First-principles data

We ran PBE on La2PtIn5Ga5 in I-4m2, No. 119 and found that its E_f is -0.4 eV atom⁻¹.
When Sn3Ge4Te7 in C2/m, No. 12 (+3% biaxial strain in the (010) plane, other dimensions held) is calculated with r2SCAN (remark: doubtful), the elastic strain energy is 14.90 meV atom⁻¹.
We ran PBEsol on a free-standing 2D crystal of germanium selenide (remark: doubtful) and found that its average electron effective mass is 0.19 m0.
We ran PBEsol on Ba2HfZrO6 in P4/mmm, No. 123 (on the lattice of Pb2HfZrO6) and found that its nearest-neighbor distance averaged over all atoms is 2.228 Å and its average distance from the Ba site to its 12 nearest neighbors is 2.917 Å.
We ran CHGNet 0.3.0 (machine-learned potential) on rock-salt VN in Fm-3m and found that its average volume per atom is 9 Å^3/atom. When it is measured, the volume is 8.79 Å³/atom (diffraction).
When SiGe in Amm2, No. 38 (+1.2% biaxial strain in the (100) plane) is calculated with PBE, the largest Si–ligand distance in the first coordination shell is 2.467 Å and the perpendicular strain ε⊥ along the (100) normal is -0.498 %.
We ran PBEsol+U on Bi2FeAlO6 in P4/mmm, No. 123 (at 8 GPa) (remark: doubtful) and found that its magnetic moment per atom is 0.5 μ_B/atom.
When hexagonal close-packed aluminum is calculated with vdW-DF-C09, the D(E) averaged from about 0.2 eV below to about 0.2 eV above EF is 0.414 states/eV per atom and the mean magnitude of the group velocity on the Fermi surface is 14.75 10⁵ m/s.